At the GGA-PBE level, Ba2ScTaO6 (Pmm2) shows a cell parameter a of 4.133 angstrom, a lattice parameter b of 8.404 angstrom and a c-axis length of 4.171 angstrom.

At the GGA-PBEsol level, MnCoPtNi(110) surface (Pmm2) (4.3 Å thin film) shows an E_vac − E_F of 5.02 eV.

At the AM05 level, ordered Cs0.25Rb0.75F (Pm-3m) (remark: doubtful: it includes the strain energy of another functional's geometry) shows a ΔH_mix relative to RbF (Fm-3m) and CsF (Fm-3m) of 10.46 meV/atom.

According to DFT-LDA, rocksalt ScN(110) surface (9.6 Å thin film) (remark: doubtful: it includes the strain energy of another functional's geometry) has a specific surface energy of 2.99 J/m^2.

At the DFT-LDA level, zinc-blende SiGe (F-43m) shows a ΔE_mix vs. Fd-3m Ge and Fd-3m Si of 21.55 meV/atom.

At the PET-OMat-S (machine-learned potential) level, Si6Ge5C (P1) shows a ΔH_mix relative to SiGe (Imm2) and SiC (Imm2) of 80.10 meV/atom.

At the r2SCAN meta-GGA level, the point defect V_C^{0} in YB2C2 (P4/mbm) (40 atoms/cell) shows a density of electronic states g(E) within roughly 0.4 eV on either side of the Fermi level of 0.172 states/eV per atom.

According to PW91, GaSe (P63/mmc) has an E_f of -0.38 eV/atom. In the lab, GaSe (phase not stated) shows a formation enthalpy of -145 kJ/mol (single crystal, 298.15 K, combustion and synthesis calorimetry).

At the GGA-PBEsol level, the point defect V_I^{0} in Cs3RbBr2I2 (R-3m) (32-atom supercell, referenced to the pure elements) shows a formation enthalpy of 3.66 eV.

At the GGA-PBEsol level, Mo2S2SeTe (P3m1) shows a calculated max. energy gap near E_F of 0.328 eV and a calculated E_gap (HOMO-LUMO) of 0.328 eV.

At the HSE06@PBE level, a (11-20) film of YAlO3 (about 8 Å thick (on the ordered crystal's own axes)) shows an IP of 7.74 eV.

According to r2SCAN+SOC, InGaTe2 (R-3m) (remark: doubtful: it includes the strain energy of another functional's geometry) has an E_f of -0.29 eV/atom.

According to DFT-LDA, the point defect V_Ge^{0} (site 1 of 2) in HfGe2SiO8 (P2) (24 atoms/cell) has a total magnetization of the cell of 4 μ_B and a largest atomic spin magnetic moment of 0.484 μ_B.

According to HSE06@PBE, GaAlO3 (R3c) has a calculated E_g of 5.31 eV. Experimentally, GaAlO3 (alloy, R-3c) has a band gap of 6.45 eV (film, XPS energy-loss onset).

According to PBE0@PBE, CdBeSeTe(11-20) surface (P3m1) (12.5 Å thin film) has a calculated E_g of 2.99 eV.

According to GGA-PBEsol, SrH2(111) surface (Fm-3m) (16.9 Å thin film) has an IP of 3.91 eV.

According to PBE+D3, CdTe(110) surface (14.0 Å thin film) has an IP of 5.29 eV. As measured, the (110) surface of CdTe (F-43m) has an ionisation energy of 5.8 eV ((110) face).

At the r2SCAN meta-GGA level, ScGa3C3(11-20) surface (P-6m2) (5.1 Å thin film) shows a specific surface energy of 0.78 J/m^2.

According to HSE06@PBE, M'-YTaO4(010) surface (P2/c) (16.6 Å thin film) has a calculated direct band gap of 6.110 eV. As measured, bulk YTaO4 (C2/c) has an optical gap of 5.0 eV (single crystal, absorption edge from Tauc plots of polarized transmittance).

At the GGA-PBE level, Ni3In2Bi2 (C2/m) (remark: doubtful: it includes the strain energy of another functional's geometry) shows an E_f of 0.04 eV/atom.

According to HSE06@PBE, ordered Sn0.5Ge0.5O2(100) surface (I-4m2) (5.8 Å thin film) has a calculated E_g of 2.96 eV.

According to GGA-PBE, SeS (P4/mmm) has a calculated E_g of 0.00 eV.

According to r2SCAN+D3(BJ), monoclinic HfO2 (P21/c) has a mean atomic volume of 11.4 A^3/atom. As measured, HfO2 (P21/c) has a volume of 11.53 Å³/atom (diffraction).

At the MACE-MPA-0 (machine-learned potential) level, ordered Zr0.5Ti0.5Si (Pmn21) shows a mean atomic volume of 16.2 A^3/atom.

At the GGA-PBEsol level, B substituting for C (site 4 of 6) in MoSiC2 (P3m1) (1 in 24) shows a substitutional energy of 0.34 eV.

At the GGA-PBE level, ordered Cd0.75Zn0.25O (Pmmm) shows a density of electronic states g(E) within roughly 0.4 eV on either side of the Fermi level of 0.039 states/eV per atom.

At the MACE-MPA-0 (machine-learned potential) level, inverse Heusler Mn2CoAl(110) surface (6.0 Å thin film) shows a specific surface energy of 2.03 J/m^2.

At the HSE06@PBE level, Sn3GeO8 (Pmmm) shows a calculated max. energy gap near E_F of 2.535 eV and a calculated E_gap (HOMO-LUMO) of 2.535 eV.

According to HSE06 hybrid DFT, Al3Sb2P(100) surface (I-4m2) (8.5 Å thin film) has an electron affinity of 3.96 eV.

According to GGA-PBE, antifluorite Li2Te(111) surface (11.2 Å thin film) (remark: doubtful: it includes the strain energy of another functional's geometry) has a specific surface energy of 0.22 J/m^2.

At the optB88-vdW level, rhombohedral CrCl3 shows a magnetic moment per atom of 0.75 μ_B/atom. Experiment gives CrCl3 (R-3) a saturation moment per atom of 0.72 μB (in a saturating field, magnetometry).

According to PET-OMAD-S (machine-learned potential), dhcp Al(0001) surface (16.5 Å thin film) has a specific surface energy of 0.97 J/m^2. Experiment gives Al (fcc, Fm-3m) a mean surface energy of 1.169 J/m² (polycrystal, ultrasonic measurement).